Task: estimate the MACE-MPA-0 (machine-learned potential) result for TiW2 (space group Fd-3m).
Answer: volume 17.5 Å³/atom

Q: What does vdW-DF3-opt2 give for rhombohedral TiCrC<sub>2</sub> (space group #160)?
A: The volume is 9.2 Å³/atom.

Task: estimate the DFT-PBEsol result for rhombohedral Mg<sub>3</sub>Sn<sub>2</sub>Se<sub>5</sub> (space group #166).
Answer: formation energy -0.89 eV/atom

Task: estimate the TASK result for orthorhombic HgCd<sub>3</sub>STe<sub>3</sub> (space group #38).
Answer: calculated band gap 0.65 eV

Task: estimate the DFT-HSE06 result for Sc2InAl3N6 (space group P-3m1).
Answer: calculated band gap 2.37 eV

Q: What does DFT (LDA) give for orthorhombic Sr<sub>4</sub>AlGa<sub>3</sub>O<sub>10</sub> (space group #42) (cell parameters taken from Ca<sub>4</sub>AlGa<sub>3</sub>O<sub>10</sub>)?
A: The calculated band gap is 2.76 eV.

Q: What does DFT-r2SCAN give for cubic ordered Cs<sub>0.75</sub>Rb<sub>0.25</sub>Au (space group #221)?
A: The formation energy is -0.30 eV/atom.

Task: estimate the DFT-PBEsol result for Ni2CuAl (space group I-4m2).
Answer: density of states within about 0.2 eV of the Fermi level 0.518 states/eV per atom, mean Fermi velocity 4.691 10⁵ m/s, shear modulus (Hill average) 72.72 GPa, Young's modulus (Hill average) 193.0 GPa, elastic constant C11 237.8 GPa and elastic constant C12 158.3 GPa

Q: What does PBEsol on HSE06 bands + SOC give for Ge2SeTe (space group R3m)?
A: The electron mobility at 300 K (mean over directions) is 254.8 cm²/(V s), the electron mobility at 300 K (in the basal plane) is 228.2 cm²/(V s), the electron mobility at 300 K (along c) is 307.9 cm²/(V s), the electron mobility at 300 K (in the strained plane, on average) is 228.2 cm²/(V s), the electron mobility at 300 K (normal to the strained plane) is 307.9 cm²/(V s) and the hole mobility at 300 K (mean over directions) is 170.0 cm²/(V s).

Task: estimate the DFT-r2SCAN result for La4CuAu2Ge (space group Pmm2).
Answer: density of states within about 0.4 eV of the Fermi level 0.888 states/eV per atom, shear modulus (Hill average) 12.80 GPa, Young's modulus (Hill average) 35.90 GPa, highest zone-centre vibration of the computed cell 145.7 cm⁻¹, Poisson's ratio (Hill average) 0.402 and longitudinal speed of sound in a polycrystal 3.070 km/s

Task: estimate the PET-OMAD-S (machine-learned potential) result for Cu2HgGeSe2Te2 (space group Fmm2) (-1.6% biaxial strain in the (010) plane) (remark: without LO-TO splitting).
Answer: highest zone-center phonon frequency 243 cm-1

Task: estimate the DFT-r2SCAN result for rhombohedral LiCaRuGa<sub>3</sub> (space group #160) ((0001)-plane biaxial strain: -0.75%).
Answer: strain normal to the (0001) plane 0.462 %

Q: What does DFT-PBEsol give for orthorhombic TaRhPdAg (space group #47) (remark: without LO-TO splitting)?
A: The highest zone-center phonon frequency is 226 cm-1.

Task: estimate the DFT-HSE06 result for trigonal ZnSbP (space group #156) (cell parameters taken from HgSbP).
Answer: density of states within about 0.2 eV of the Fermi level 0.163 states/eV per atom and mean Fermi velocity 4.812 10⁵ m/s

Q: What does GW (G0W0@PBE) give for triclinic K<sub>2</sub>Sn<sub>2</sub>Se<sub>5</sub>O (space group #1)?
A: The calculated smallest direct gap is 2.553 eV.

Task: estimate the PET-OMat-S+D3(BJ) (machine-learned potential) result for cubic SiF<sub>4</sub> (space group #217) (remark: without LO-TO splitting).
Answer: highest zone-center phonon frequency 939 cm-1

Task: estimate the DFT (LDA) result for monoclinic Bi2STeSe (space group No. 10).
Answer: lowest optical phonon at the zone centre (negative if imaginary) 42.88 cm⁻¹

Q: What does HSEsol give for tetragonal Au<sub>2</sub>Cu (space group #129) (remark: without LO-TO splitting)?
A: The highest zone-center phonon frequency is 212 cm-1.

Task: estimate the MACE-MPA-0 (machine-learned potential) result for rhombohedral LiAuH<sub>2</sub> (space group #166) (remark: without LO-TO splitting).
Answer: highest zone-center phonon frequency 1981 cm-1

Q: What does DFT-r2SCAN give for tetragonal Ti<sub>3</sub>Nb<sub>2</sub>Pd (space group #123)?
A: The resistivity times mean free path, ρλ (along c) is 21.53 10⁻¹⁶ Ω m².

Q: What does OFR2 give for triclinic Ti<sub>5</sub>Cr (space group #2)?
A: The calculated band gap is 0.00 eV.

Task: estimate the DFT (LDA) result for monoclinic Ca<sub>2</sub>Al<sub>3</sub>InO<sub>8</sub> (space group #6).
Answer: formation energy -3.04 eV/atom

Q: What does DFT-r2SCAN give for rutile MgF<sub>2</sub> (remark: without LO-TO splitting)?
A: The highest zone-center phonon frequency is 526 cm-1.
In the lab, it shows a highest zone-centre phonon of 515 cm⁻¹ (polarized Raman scattering at room temperature).

Task: estimate the MS0 result for orthorhombic Pd<sub>6</sub>In<sub>3</sub>Hf<sub>2</sub>Ga (space group #65).
Answer: volume 17.0 Å³/atom